As measured, NaNCO (R3m) at ambient pressure has a volume of 13.93 Å³/atom (diffraction). We ran PET-MAD-S 1.6 (machine-learned potential) on NaNCO (#160) (at 5 GPa) and found that its volume is 12 Å³/atom.
When TiMoN2 (Imm2) (-2.4% biaxial strain in the (001) plane, other dimensions held) is calculated with DFT (PBEsol), the energy relative to the unstrained cell is 34.05 meV/atom and the mean in-plane stress, positive in tension is -24.50 GPa.
As measured, GaP (F-43m) has an electron mobility of 150 cm²/(V s) (zincblende, 300 K) and a hole mobility of 150 cm²/(V s) (zincblende, 300 K). We ran PBEsol on HSE06 bands+SOC on 3C-GaP and found that its electron mobility at 300 K (mean over directions) is 281.6 cm²/(V s) and its hole mobility at 300 K (mean over directions) is 237.4 cm²/(V s).
In the lab, AlCu (C2/m) shows a volume of 14.03 Å³/atom (diffraction). We ran EAM (force field) on AlCu (P4/nmm) (remark: doubtful: it relaxed to a cell whose proportions differ from the given one's by over 8%) and found that its volume is 14 Å³/atom.
When AlB2N2P (#119) ((001) in-plane biaxial strain of -1.2%) is calculated with DFT (PBE), the mean electron effective mass is 0.35 m_e.
As measured, Ta (Im-3m) at ambient pressure has a plasma energy of 6.2 eV. We ran DFT (PBE) on Ta (Im-3m) (at 4.5 GPa) and found that its density of states within about 0.2 eV of the Fermi level is 1.310 states/eV per atom, its mean Fermi velocity is 6.073 10⁵ m/s, its Drude plasma energy (mean over directions) is 8.977 eV and its resistivity times mean free path, ρλ (mean over directions) is 4.188 10⁻¹⁶ Ω m².
When ordered LaSb0.75P0.25 (#221) is calculated with DFT (PBEsol), the transverse speed of sound in a polycrystal is 2.336 km/s and the elastic Debye temperature is 243.9 K.
We ran PW91 on AlTiC2 (R-3m) and found that its density of states within about 0.2 eV of the Fermi level is 0.446 states/eV per atom and its mean Fermi velocity is 4.624 10⁵ m/s.
Experiment gives unstrained Li2S (Fm-3m) a highest zone-centre phonon of 373 cm⁻¹ (powder, Raman spectroscopy). When antifluorite Li2S (Fm-3m) (+4.5% shear strain between [110] and [001]) is calculated with DFT (PBE) (remark: without LO-TO splitting), the highest zone-center phonon frequency is 381 cm-1.
We ran PBEsol+D3(BJ) on Cd3S2Se (#119) and found that its mean electron effective mass is 0.09 m_e.
We ran DFT (PBEsol) on Sn2Co (#140) and found that its resistivity times mean free path, ρλ (along c) is 19.77 10⁻¹⁶ Ω m².
When TiRhCoAl (P4mm) is calculated with DFT (PBEsol), the volume is 13 Å³/atom.